First-principles data

When sphalerite ZnTe ((111)-plane biaxial strain: +2.25%, cell clamped out of plane) is calculated with mTASK, the theoretical energy band gap is 2.34 eV. Measurements on unstrained ZnTe (F-43m) find a band gap of 2.26 eV.